Pd3CoGeSi3 (Pm) by PBEsol -> density 7.909 g/cm³, mean distance to the nearest neighbour 2.369 Å, lattice constant a 5.497 Å, lattice constant b 3.365 Å, lattice constant c 6.073 Å, β of the conventional cell 90.13 °
Ag4Pt (Immm) by PBEsol -> density 12.84 g/cm³, mean distance to the nearest neighbour 2.813 Å, lattice constant a 2.831 Å, lattice constant b 4.036 Å, lattice constant c 14.19 Å, mean distance from the Ag site to its 12 nearest neighbours 2.843 Å
tetragonal LaOF (P4/nmm) by PBEsol -> density 6.208 g/cm³, mean distance to the nearest neighbour 2.363 Å, lattice constant a 3.947 Å, lattice constant c 5.971 Å, mean distance from the F site to its 13 nearest neighbours 2.994 Å [experiment: a = 4.091, c = 5.837 Å (tetragonal, powder, phase in 20% SrO/LaF3 catalyst, XRD); LaOF (CaF2 type, Fm-3m): density 6 g/cm³ (X-ray density from lattice constants, X-ray diffraction)]
PtSiCSn (P3m1) by PBE -> density 8.805 g/cm³, mean distance to the nearest neighbour 2.157 Å, lattice constant a 3.315 Å, lattice constant c 14.03 Å, mean distance from the Pt site to its first shell of neighbours 2.346 Å
AlMnLa2O6 (C2/m) by PBEsol -> density 6.691 g/cm³, mean distance to the nearest neighbour 1.998 Å, lattice constant a 9.262 Å, lattice constant b 5.453 Å, lattice constant c 5.526 Å, β of the conventional cell 125.9 °
GaB2N2P (P3m1) by PBEsol -> density 4.299 g/cm³, mean distance to the nearest neighbour 1.749 Å, lattice constant a 3.005 Å, lattice constant c 7.423 Å, mean distance from the Ga site to its 4 nearest neighbours 1.901 Å
AgCuAl2 (Imm2) by PBE -> density 6.088 g/cm³, mean distance to the nearest neighbour 2.661 Å, lattice constant a 2.900 Å, lattice constant b 8.529 Å, lattice constant c 4.971 Å, mean distance from the Ag site to its 12 nearest neighbours 2.805 Å
L12 Pt3Fe (Pm-3m) by PBEsol (remark: not the ground state) -> density 18.57 g/cm³, mean distance to the nearest neighbour 2.727 Å, lattice constant a 3.856 Å, mean distance from the Fe site to its 12 nearest neighbours 2.727 Å [experiment: density 18.42 g/cm³ (isoferroplatinum, calculated from X-ray cell), a = 3.866 Å (X-ray powder diffraction)]
Hf2CaPbO6 (P4/mmm) by r2SCAN -> density 8.400 g/cm³, mean distance to the nearest neighbour 2.212 Å, lattice constant a 4.105 Å, mean distance from the Hf site to its 6 nearest neighbours 2.053 Å
IrCoCuAl (F-43m) by PBE -> density 11.17 g/cm³, mean distance to the nearest neighbour 2.545 Å, lattice constant a 5.878 Å, mean distance from the Cu site to its 8 nearest neighbours 2.545 Å
Zn3SrO4 (R-3m) by PBEsol -> density 6.414 g/cm³, mean distance to the nearest neighbour 2.214 Å, lattice constant a 3.198 Å, lattice constant c 30.50 Å, mean distance from the Zn site to its 6 nearest neighbours 2.185 Å
SnC (P63/mmc) by rev-vdW-DF2 -> density 5.233 g/cm³, mean distance to the nearest neighbour 2.074 Å, lattice constant a 3.593 Å, lattice constant c 7.421 Å, mean distance from the Sn site to its 3 nearest neighbours 2.074 Å
TaWO4 (Pmn21), under an applied pressure of 12 GPa by PBEsol -> density 11.19 g/cm³, mean distance to the nearest neighbour 1.971 Å, shortest distance from W to another atom 1.971 Å
B2 AlPd (Pm-3m), -1.6% uniaxial strain along [110] by PBEsol -> density 7.894 g/cm³, mean distance to the nearest neighbour 2.620 Å, shortest distance from Pd to its first shell of neighbours 2.620 Å, longest distance from Pd to its first shell of neighbours 2.644 Å, mean transverse strain 0.627 % [experiment: unstrained AlPd (cubic, Pm-3m): density 7.812 g/cm³ (phase stable above 1128 K, X-ray)]
Ag2S (P43212) by r2SCAN -> density 6.811 g/cm³, mean distance to the nearest neighbour 2.531 Å, lattice constant a 4.501 Å, lattice constant c 11.93 Å, mean distance from the Ag site to its 8 nearest neighbours 2.836 Å [experiment: Ag2S (P21/c): density 7.23 g/cm³ (298 K)]
Sr2SnPbO6 (P4/mmm) by PBE -> density 6.685 g/cm³, mean distance to the nearest neighbour 2.244 Å, lattice constant a 4.199 Å, lattice constant c 8.412 Å, mean distance from the Sn site to its 6 nearest neighbours 2.077 Å
BiAuTe2 (P3m1) by PBE+D3(BJ) -> density 8.415 g/cm³, mean distance to the nearest neighbour 2.895 Å, lattice constant c 7.577 Å, mean distance from the Te site to its first shell of neighbours 2.921 Å
In5BP2As4 (P1) by PBE -> density 4.926 g/cm³, mean distance to the nearest neighbour 2.385 Å, lattice constant a 4.347 Å, lattice constant b 7.210 Å, lattice constant c 10.95 Å, mean distance from the B site to its 4 nearest neighbours 2.388 Å
Ta4C3Si (P63/mmc) by PBEsol -> density 13.38 g/cm³, mean distance to the nearest neighbour 2.250 Å, lattice constant a 3.159 Å, lattice constant c 22.63 Å, mean distance from the Ta site to its first shell of neighbours 2.209 Å
LuTaO4 (C2) by PBE -> density 9.019 g/cm³, mean distance to the nearest neighbour 1.976 Å, lattice constant a 9.964 Å, lattice constant b 11.72 Å, lattice constant c 7.145 Å, β of the conventional cell 132.1 ° [experiment: LuTaO4 (phase not stated): density 9.75 g/cm³]
Pt3CoSi4 (I4mm) by PBE -> density 11.25 g/cm³, mean distance to the nearest neighbour 2.405 Å, lattice constant a 4.744 Å, lattice constant c 9.921 Å, mean distance from the Co site to its 6 nearest neighbours 2.451 Å
IrPtSi2 (Pmm2) by PBE -> density 12.88 g/cm³, mean distance to the nearest neighbour 2.448 Å, lattice constant a 3.067 Å, lattice constant b 3.642 Å, lattice constant c 15.36 Å, mean distance from the Pt site to its 12 nearest neighbours 2.784 Å
SnTiSe3Te (P3m1) by PBE+D3(BJ) -> density 5.974 g/cm³, mean distance to the nearest neighbour 2.668 Å, lattice constant a 3.729 Å, lattice constant c 12.26 Å, mean distance from the Ti site to its 6 nearest neighbours 2.679 Å
CuRh (Pmma) by PBE -> density 10.40 g/cm³, mean distance to the nearest neighbour 2.602 Å